wurtzite beryllium sulfide by DFT-LDA (remark: doubtful: it includes the strain energy of another functional's geometry) → formation energy -1.20 eV per atom; vs experiment: BeS (sphalerite, F-43m): formation enthalpy -56.1 kcal/mol, or -1.22 eV/atom (powder)
α-cesium chloride, -0.5% biaxial strain in the (111) plane by revPBE+D3 → energy relative to the unstrained cell 0.209 meV/atom, mean in-plane stress, positive in tension -0.179 GPa
MoSi7C8 [R3m], -0.5% uniaxial strain along [0001] by r²SCAN → lattice constant a 3.089 Å, lattice constant c 61.62 Å, density 3.802 g/cm³, mean distance to the nearest neighbour 1.893 Å, shortest distance from Mo to its first shell of neighbours 2.006 Å, longest distance from Mo to its first shell of neighbours 2.105 Å
Mg2CdZn3O6 [Pmmm], +0.8% biaxial strain in the (001) plane by GGA-PBEsol → computed smallest direct gap 1.205 eV
hafnium disulfide, two-dimensional (2D) nanosheet by r²SCAN → electron effective mass 0.46 electron masses
BiScSeTe2 [R3m] by PET-MAD-S 1.6+D3(BJ) (machine-learned potential) → shear modulus (Hill average) 24.70 GPa, Young's modulus (Hill average) 60.90 GPa, elastic constant C11 81.47 GPa, elastic constant C12 19.37 GPa, elastic constant C13 22.32 GPa, elastic constant C33 55.51 GPa
α-cristobalite silica [P4_12_12] by GGA-PBEsol → lowest optical phonon at the zone centre (negative if imaginary) 43.92 cm⁻¹, mean electronic relative permittivity 2.252, long-wavelength refractive index (mean over directions) 1.501, birefringence (extraordinary less ordinary index) -0.004; vs experiment: electronic permittivity 2.2 (along c), refractive index 1.484 (low-cristobalite, at 589 nm, 298 K, synthetic, mean index, white light, immersion), size of the birefringence 0.003 (α-cristobalite, single crystal, average value for the natural mineral)
ordered Ge0.5Sn0.5Se2, two-dimensional (2D) nanosheet by PET-OMAD-S (machine-learned potential) (remark: without LO-TO splitting) → highest zone-center phonon 271 cm⁻¹
Nb3Pb [Pm-3m] by GGA-PBEsol (remark: doubtful: the cell is unstable against strain in DFT) → elastic constant C11 150.4 GPa, elastic constant C12 175.2 GPa, elastic constant C44 94.90 GPa
Mg10GeBi [C2], +2.4% biaxial strain in the (001) plane by GGA-PBE → volume 23.4 Å³ per atom
LaScAl2O6 [P21/c] by PBE0+D3(BJ) → computed band gap 5.91 eV
niobium phosphide [I4_1md], +0.8% biaxial strain in the (001) plane by PET-OMAD-S (machine-learned potential) → volume 15.7 Å³ per atom